spinel CdCr2S4 [No. 227], spins alternating (001) planes by HSE06 hybrid DFT → magnetic moment 0.00 μB per atom; vs measured: CdCr2S4 (Fd-3m): saturation moment per atom 0.8286 μB (single crystal, 4.5 K, SQUID magnetometry at 1 T)
Ba2N [No. 166], at 1 GPa by DFT (PBE) → mean atomic volume 33.7 Å³/atom; vs measured: Ba2N (R-3m) at ambient pressure: volume 35.03 Å³/atom (293 K, diffraction)
WPI [No. 187] by rev-vdW-DF2 → formation energy 0.22 eV atom⁻¹
NiAs-type TiS by r2SCAN meta-GGA → near-Fermi-level density of states (DOS, window half-width ≈ 0.2 eV) 0.570 states/eV per atom, mean Fermi velocity ⟨vF⟩ 2.776 10⁵ m/s
CaFeF4 [I4/mcm], -1.2% biaxial strain in the (001) plane by DFT (PBEsol) → mean atomic volume 12.4 Å³/atom
2H-AlCuO2 [P63/mmc] by DFT (PBEsol) → low-frequency dielectric constant 9.6; vs measured: AlCuO2 (R-3m): static permittivity 5.5 (single crystal, along c, polarized infrared reflectance)
Mn3SnP [No. 166] by DFT-LDA (remark: doubtful: it includes the strain energy of another functional's geometry) → formation energy 0.28 eV atom⁻¹
Ni3Sn2Sb2 [No. 12], -1% biaxial strain in the (100) plane by DFT (PBE) → near-Fermi-level density of states (DOS, window half-width ≈ 0.2 eV) 0.422 states/eV per atom
TiMoSSe3 [No. 156], -2% biaxial strain in the (0001) plane by GFN1-xTB (tight binding) (remark: doubtful: it relaxed to a cell whose proportions differ from the given one's by over 8%) → mean atomic volume 18.6 Å³/atom
Zn3In2Si3N8 [No. 6] by DFT (PBEsol) → theoretical energy band gap 0.66 eV
ordered GaAs0.75P0.25 [No. 8], -1% biaxial strain in the (001) plane by DFT (PBEsol) → d_max from Ga to its first coordination shell 2.446 Å, strain perpendicular to the (001) plane 0.712 %
TiMo3Fe8 [No. 156] by DFT-LDA → mean atomic volume 11.4 Å³/atom
TaRuN2 [No. 174], at 1.5 GPa by MACE-MPA-0 (machine-learned potential) → mean atomic volume 10.8 Å³/atom
Ba2SrTi3O9 [P3m1] by DFT (PBE) → harmonic mean of the directional hole effective masses 1.419 m₀, Hill shear modulus 41.80 GPa, VRH-averaged elastic modulus E 110.4 GPa, elastic modulus C11 236.1 GPa, elastic modulus C12 67.56 GPa
Bi2Se2Te, nanosheet by DFT (PBE) → VBM depth below vacuum 5.94 eV
BaSrNI [No. 160] by DFT (PBE) → bulk modulus K 38 GPa